Simulation summary

HISS predicts that rhombohedral copper indium diselenide (#166) (under biaxial strain of +3% in the (0001) plane) has an elastic strain energy of 15.46 meV atom⁻¹ and a mean biaxial stress (tension positive) of 3.905 GPa. r2SCAN+rVV10 predicts that CaNiSi2 (P63/mmc) (+2% uniaxial strain along [0001]) has a volume per atom of 17 Å3/atom. HSE06 gives trigonal LaPtSbO6 (#163) a calculated energy gap of 4.2 eV. PBEsol predicts that TiAl2 (Pmmn) (-0.75% biaxial strain in the (001) plane) has a density of electronic states g(E) within roughly 0.2 eV on either side of the Fermi level of 0.724 states/eV per atom, an elastic strain energy of 1.290 meV atom⁻¹ and a mean biaxial stress (tension positive) of -1.454 GPa. WC predicts that WRu (Pmma) has a density of electronic states g(E) within roughly 0.2 eV on either side of the Fermi level of 1.034 states/eV per atom and a mean carrier speed at the Fermi energy of 3.868 10⁵ m/s. r²SCAN gives monoclinic Ni3PtCu4 (#10) a ΔEf of 0.0 eV per atom. LDA predicts that tetragonal ScPtCo2 (#123) (+−+− spin arrangement) has a magnetic moment of 0.0 Bohr magnetons per atom. HSE06+D3(BJ) gives tetragonal Ta2Se (#129) a density of electronic states g(E) within roughly 0.2 eV on either side of the Fermi level of 0.356 states/eV per atom. r2SCAN+D3(BJ) gives cubic silane (#217) (under biaxial strain of -1.6% in the (111) plane) (remark: doubtful) a hole eff. mass (directional harmonic avg.) of 1.308 m₀. LDA predicts that tetragonal Ta3NbMo2 (#139) has a density of electronic states g(E) within roughly 0.4 eV on either side of the Fermi level of 0.996 states/eV per atom. rev-vdW-DF2 gives YInCl6 (C2/c) a volume per atom of 28 Å3/atom. PBEsol predicts that monoclinic copper aluminum disulfide (#8) has a reflectivity at 589 nm of 28.11 %, a refractive index at 589 nm of 3.213, an optical constant k at λ = 589 nm of 0.358, a refractive index at 193 nm of 2.227 and an optical constant k at λ = 193 nm of 2.224. Experimentally, CuAlS2 (chalcopyrite, I-42d) has a refractive index of 2.4. HSE06 gives trigonal actinium oxide (#164) (under biaxial strain of -1% in the (0001) plane) an ε⊥ (normal to the (0001) plane) of 1.195 %. DSH predicts that triclinic C22H12N2O2S (#2) (at 4 gigapascals) has a calculated energy gap of 1.6 eV. optB88-vdW predicts that C6H18BGaO (P21/c) (at 0.5 GPa) has a volume per atom of 8 Å3/atom. In experiments on C6H18BGaO (P21/c) at ambient pressure, the volume is 9.26 Å³/atom (190 K, diffraction). r2SCAN+D3(BJ) gives monoclinic Mo2WVSe5Te3 (#6) (at 3 gigapascals) (remark: doubtful: the average over energy may be far from the value at the Fermi level itself, and can even change the other way) a density of electronic states g(E) within roughly 0.4 eV on either side of the Fermi level of 0.366 states/eV per atom. PET-OMat-S (machine-learned potential) predicts that Ga4B3N6Sb (R3m) (remark: without LO-TO splitting) has a highest Γ-point phonon frequency of 1090 cm^-1. PBEsol predicts that hexagonal TiNi7 (#187) (cell parameters taken from VNi7) has an average nearest-neighbor distance of 2.434 angstrom and an avg. NN distance at the Ti site (12 neighbors) of 2.473 angstrom. BEEF-vdW predicts that C9H7As3 (P-1) has a calculated energy gap of 0.8 eV. mBEEF gives InIrF6 (R-3) a calculated energy gap of 2.2 eV. PET-OMat-S (machine-learned potential) predicts that hexagonal NiSnPd3Al (#187) has a volume per atom of 15 Å3/atom. GFN1-xTB (tight binding) gives monoclinic NbWSe5 (#11) (under biaxial strain of +2.4% in the (100) plane) a density of electronic states g(E) within roughly 0.4 eV on either side of the Fermi level of 0.476 states/eV per atom, an elastic strain energy of 9.319 meV atom⁻¹ and a mean biaxial stress (tension positive) of 3.104 GPa. HSE06 predicts that orthorhombic NbW2Pt2Al4 (#21) (at 4 gigapascals) (remark: doubtful: the average over energy may be far from the value at the Fermi level itself, and can even change the other way) has a density of electronic states g(E) within roughly 0.2 eV on either side of the Fermi level of 0.427 states/eV per atom. r²SCAN gives In3GaS4Te2 (Cm) (at 3 GPa) (remark: doubtful: the average over energy may be far from the value at the Fermi level itself, and can even change the other way) a density of electronic states g(E) within roughly 0.2 eV on either side of the Fermi level of 0.054 states/eV per atom.